Computed values

Measurements on Bi2O3 (P-421c) find a volume of 16.91 Å³/atom (diffraction). SevenNet-l3i5 (machine-learned potential) predicts that Bi2O3 (P-421c) has a volume per atom of 18.5 Å3/atom.